DFT results

zirconium silicon sulfide in P4/nmm | r²SCAN+rVV10 | volume 17.0 Å³ per atom; vs observed: volume = 16.95 Å³/atom (diffraction)
thorium hexaboride in Pm-3m, (111) face | r2SCAN | work function 3.47 eV; vs observed: ThB6 (Pm-3m): work function = 2.9 eV (effective Richardson value, thermionic emission)